9R-BaRuO$_{3}$
functional: DFT-PBE
magnetic moment: 0.0 Bohr magnetons per atom
measured: BaRuO3 (3C cubic perovskite, Pm-3m): saturation moment per atom 0.16 μB

NiO (Fm-3m)
functional: RPBE
remark: in its own antiferromagnetic order
magnetic moment: 0.0 Bohr magnetons per atom

huntite-type GdFe$_{3}$(BO$_{3}$)$_{4}$
functional: DFT (LDA)
remark: in its own antiferromagnetic order
magnetic moment: 0.0 Bohr magnetons per atom

CdCl2-type CoCl2 (R-3m)
functional: PBE+U
magnetic moment: 1.0 Bohr magnetons per atom

rock-salt EuSe (Fm-3m)
functional: DFT-PBE
magnetic moment: 3.5 Bohr magnetons per atom
measured: saturation moment per atom 3.35 μB (0 K)

Heusler Rh$_{2}$MnGe (No. 225)
functional: r²SCAN+D4
magnetic moment: 1.3 Bohr magnetons per atom
measured: saturation moment per atom 1.07 μB (L2_1)

GdPd$_{3}$ (No. 221)
functional: DFT (r2SCAN)
magnetic moment: 1.8 Bohr magnetons per atom
measured: saturation moment per atom 1.75 μB (cubic AuCu3 type, 1.8 K, isothermal magnetisation)

CeRh$_{3}$ (No. 221)
functional: r²SCAN+rVV10
magnetic moment: 0.0 Bohr magnetons per atom

Heusler Ni$_{2}$MnSn (No. 225)
functional: OFR2
magnetic moment: 1.0 Bohr magnetons per atom
measured: saturation moment per atom 1.012 μB (saturation magnetisation)

AuBe5-type ZrNi5 (F-43m)
functional: hybrid DFT (HSE06)
magnetic moment: 0.3 Bohr magnetons per atom

rutile-type RuO$_{2}$
functional: DFT (LDA)
magnetic moment: 0.0 Bohr magnetons per atom

Mo$_{2}$S$_{3}$ (No. 11)
functional: revPBE+D3
magnetic moment: 0.0 Bohr magnetons per atom